DFT results

* ordered Ba0.5Sr0.5WO4 (I-4): DFT (LDA) mean electron effective mass 1.77 m_e
* orthorhombic iron disulfide, biaxial ε_∥ = +1.5%, (001) plane: DFT (PBEsol) volume 13.3 Å³/atom; vs experimental value: unstrained FeS2 (Pnnm): volume 13.61 Å³/atom (diffraction)
* HfSSe (Pmn21): r2SCAN+D3(BJ) (remark: without LO-TO splitting) highest zone-center phonon frequency 314 cm-1
* MgScSn2 (P4/mmm): HISS (remark: doubtful) mean Fermi velocity 6.974 10⁵ m/s